Calculated properties

CrS (C2/c) by r2SCAN0 -> volume 17.6 Å³ per atom; vs measured: CrS (P63/mmc): volume = 14.81 Å³/atom (diffraction)
K2S (Fm-3m), on the r2SCAN+rVV10 structure by CAM-B3LYP -> calculated least direct gap 6.24 eV
scheelite LiLuF4 by r2SCAN+D4 -> bulk modulus 95 GPa; vs measured: bulk modulus = 85 GPa (tetragonal I4_1/a, Birch-Murnaghan fit to experimental P-V data)
CsCl-type CsI (Pm-3m) by RPBE -> isotropic shear modulus 2.95 GPa, isotropic Young's modulus 7.73 GPa, isotropic Poisson's ratio 0.309, elastic constant C11 17.0 GPa, elastic constant C12 1.6 GPa, elastic constant C13 1.6 GPa; vs measured: shear modulus = 7.3 GPa (CsCl type), Young's modulus = 18 GPa (cubic, 293 K, polycrystal average from single-crystal data), Poisson's ratio = 0.26 (CsCl type), C11 = 24.34 GPa (single crystal, 298 K), C12 = 6.6 GPa (cubic, single crystal, 298 K)
GdPt (Pnma) by r2SCAN+D4 -> volume 22.4 Å³ per atom; vs measured: volume = 22.25 Å³/atom (diffraction)
Ba2GdInTe5 (Cmc21) by B3LYP -> lattice constant a 4.639 Å, lattice constant b 21.118 Å, lattice constant c 14.620 Å; vs measured: a = 4.501 Å (153 K, X-ray diffraction, on the paper's own axes)
half-Heusler ZrNiSn (F-43m) by r2SCAN0 -> elastic constant C33 276 GPa, elastic constant C44 81.4 GPa, elastic constant C66 81.4 GPa
HgCl (I4/mmm) by PBE0 -> formation energy -0.67 eV per atom; vs measured: formation enthalpy = -265.22 kJ/mol for Hg2Cl2 (298 K)
Magnéli phase V5O9 by PBE+U -> formation energy -2.47 eV per atom; vs measured: formation enthalpy = -3393 kJ/mol (powder, 298.15 K, combustion calorimetry)
Sr2SnS3F2 (Pnma), on the r2SCAN structure by HLE17 -> calculated band gap 2.48 eV; vs measured: Sr2SnS3F2 (orthorhombic): band gap = 3.06 eV
Sr(N3)2 (Fddd) by revPBE -> volume 16.5 Å³ per atom
scheelite-type PbWO4 (I41/a) by LDA -> calculated band gap 2.96 eV; vs measured: band gap = 3.9 eV (scheelite)